- rhombohedral Sc3Fe7Ga2 (#166): r2SCAN meta-GGA d(log moment)/d(log volume) 1.07, bulk modulus 112 GPa
- hexagonal cobalt monosulfide (#176): r2SCAN meta-GGA d(log moment)/d(log volume) 3.41, bulk modulus 26.8 GPa
- tetragonal Fe3Ni4 (#139): r2SCAN meta-GGA d(log moment)/d(log volume) 0.60, bulk modulus 193 GPa
- FePt4Ag (P4/mmm): r2SCAN meta-GGA d(log moment)/d(log volume) 0.28, bulk modulus 212 GPa
- cubic perovskite strontium ferrate(IV): r²SCAN+U d(log moment)/d(log volume) 0.24, bulk modulus 165 GPa [experiment: bulk modulus = 146 GPa]
- CrPt2Cu (P4/mmm): r2SCAN meta-GGA d(log moment)/d(log volume) 0.56, bulk modulus 206 GPa
- trigonal Ca2GdO3 (#164): r2SCAN meta-GGA d(log moment)/d(log volume) 0.06, bulk modulus 128 GPa
- rhombohedral Ti4Co3Ni (#166): r2SCAN meta-GGA d(log moment)/d(log volume) 1.82, bulk modulus 159 GPa